How well do first-principles methods describe AlH3 (Pnnm)?

Volume: calculated: revPBE+D3(BJ) 8.913 Å³/atom; HSE06 9.52 Å³/atom; RPBE 10 Å³/atom; vdW-DF 10.15 Å³/atom; PBEsol 9.481 Å³/atom; r²SCAN 9.47 Å³/atom; PBE 9.817 Å³/atom; MACE-MPA-0 (machine-learned potential) 9.892 Å³/atom; PBEsol+D3(BJ) 9.544 Å³/atom; PET-OMAD-S (machine-learned potential) 9.532 Å³/atom; SevenNet-0 (machine-learned potential) 9.8 Å³/atom; PET-OMat-S+D3(BJ) (machine-learned potential) 9.299 Å³/atom; SevenNet-0+D3(BJ) (machine-learned potential) 9.307 Å³/atom | expt.: 9.52 Å³/atom (293 K, diffraction)
Formation energy: calculated: PET-OMAD-S (machine-learned potential) -0.011 eV/atom; PBEsol -0.014 eV/atom; PBEsol+D3(BJ) -0.049 eV/atom; HSE06 -0.033 eV/atom; SevenNet-0+D3(BJ) (machine-learned potential) -0.062 eV/atom; r²SCAN -0.054 eV/atom; revPBE+D3(BJ) 0.031 eV/atom | expt.: -7.1 kJ/mol, or -0.0184 eV/atom (formation enthalpy, powder, DSC)